DFT results

| Formula | Space group | Theory | Mean atomic volume [Å^3/atom] | expt. |
|---|---|---|---|---|
| YRbS₂ | R-3m, rhombohedral | DFT-PBE | 27.7 | volume 26.95 Å³/atom (302 K, diffraction) |
| RhTaSb | Pnma, orthorhombic | DFT-r2SCAN | 17.5 | - |
| CoNiO₄ | P2/m, monoclinic | r2SCAN+U | 10.3 | - |
| U₂O₂Se | P-3m1, trigonal | DFT-HSE06 | 18.9 | - |